Calculated properties

Calculations on the point defect Ti_V in a sheet of V2CdBr6 (substitution level 1/10) with r2SCAN yield a unit cell dimension a of 3.883 Å, a unit-cell parameter b of 20.29 Å, a distance between the outermost atomic planes of 3.088 Å, a mean dopant–neighbour distance over the 6 closest atoms of 2.705 Å and a relative change in area per atom of 0.399 %.

Calculations on Cs2Cu2Cd2Se3S [Cm, No. 8] with HSE06 yield a calculated energy gap of 2.79 eV.

Calculations on ScIn2Ga2N5 [Cm, No. 8] with PBEsol yield a CBM effective mass of 0.19 m₀.

With SevenNet-l3i5 (machine-learned potential), we obtain for TaNbW6 [Imm2] a cell volume per atom of 16.5 A^3/atom.

With SevenNet-0 (machine-learned potential), we obtain for the point defect S_F (site 1 of 3) in BaBOF3 [P21/c, No. 14] (substitution level 1/24) a substitution energy of 4.94 eV.

With PBEsol, we obtain for Co2Ni3Cu [P4/mmm, No. 123] a unit cell dimension a of 2.450 Å, a lattice parameter c of 10.52 Å, a volumetric mass density of 9.405 g/cc, an average nearest-neighbor distance of 2.429 Å and an average nearest-neighbor distance around Cu (CN = 12) of 2.488 Å.

Calculations on the (11-20) surface of BaSrO2 [P-6m2] (9.1 Å film) with r²SCAN+D3(BJ) yield an E_vac − E_VBM of 2.18 eV.

With PBEsol, we obtain for a (11-20) slab of CoCu2Al4 [R-3m, No. 166] (6.9 Å thick layer) a density of states within about 0.2 eV of the Fermi energy of 0.579 states/eV per atom, a near-EF spin polarization of -20.60 % and a largest on-site spin moment of 1.157 μB.

Calculations on a (101) slab of ThCr2Si2-type BaRh2As2 (11.5 Å thick layer) with r2SCAN yield a density of states within about 0.2 eV of the Fermi energy of 0.469 states/eV per atom.

Calculations on a (100) slab of Mg2ZrRh [I4/mmm, No. 139] (8.6 Å thick layer) with HSE06 yield a density of states within about 0.2 eV of the Fermi energy of 0.628 states/eV per atom.

With PBEsol, we obtain for a neutral Cs vacancy in Cs2Pt3Te4 [Fmmm] (36-atom cell, from the pure elements) a ΔEf of 2.16 eV.

Calculations on a (10-10) slab of Ca2YGa6 [P6/mmm, No. 191] (19.0 Å thick layer) with HSE12s (remark: doubtful: it includes the strain energy of another functional's geometry) yield an E_surf of 0.96 J/m^2.

With LDA, we obtain for Cs4Se2TeS3 [P1, No. 1] (remark: doubtful: it includes the strain energy of another functional's geometry) an E_mix (ref. Cs2SeS2 and Cs2SeTe2, both Cmc21) of 17.00 meV atom⁻¹.

With PBEsol+D3, we obtain for BiI2Br [P1] a calculated energy gap of 2.33 eV.

With PBEsol+DMFT, we obtain for Mn2Co2Ni2Au2N [Fmmm, No. 69] a maximum long-time d-shell magnetic moment in the paramagnetic phase of 3.439 μB and a largest instantaneous d-shell moment m_inst of 3.627 μB.

Calculations on CdHgSnSiP4 [Ama2, No. 40] with SG4 yield an E_mix (ref. Hg2SnSiP4 and Cd2SnSiP4, both Ama2) of 0.523 meV atom⁻¹.

With r2SCAN, we obtain for the point defect Va_Cd^{×} (site 1 of 2) in MgCd2Zn4S7 [Cm, No. 8] (28-site supercell) (remark: doubtful: the moment doesn't fit the electron count, so bands are partly filled on this k-mesh) a calculated maximum gap around the Fermi energy of 1.990 eV and a calculated occupied-unoccupied gap of 0.000 eV.

With PBEsol, we obtain for a (11-20) slab of CaHgBr2 [R-3m, No. 166] (6.2 Å thick layer) an electron affinity χ of 2.34 eV.

With HSE06, we obtain for Ga3P2Sb [Cm, No. 8] a calculated energy gap of 0.85 eV. When Ga3P2Sb (alloy, F-43m) is measured, the band gap is 1.65 eV (film).

Calculations on a (110) slab of BaCa4Zn [P4/mmm, No. 123] (10.8 Å thick layer) with r²SCAN+SOC yield an E_vac − EF of 2.65 eV.

Calculations on KNa2ScI6 [R3, No. 146] with r2SCAN yield a unit cell dimension a of 7.964 Å and a lattice parameter c of 21.92 Å.

Calculations on the (110) surface of W5RuPt4 [P4/mmm] (7.7 Å film) with r2SCAN yield an average nearest-neighbor distance of 2.625 Å, a slab thickness between the outermost nuclei of 5.816 Å and a shortest nearest-neighbor distance of 2.563 Å.

With r2SCAN, we obtain for the point defect Zr_Sc (12-fold site) in Y2Sc2O [P4/mmm, No. 123] (substitution level 1/12) a unit cell dimension a of 5.072 Å, a lattice parameter c of 4.237 Å, a mean dopant–neighbour distance over the 12 closest atoms of 3.378 Å and a relative change in volume per atom of -0.508 %.

Calculations on ZnTiO3 [Cmc21] with MACE-MPA-0 (machine-learned potential) yield a lowest zone-center optical phonon frequency (negative if imaginary) of -69.67 cm-1.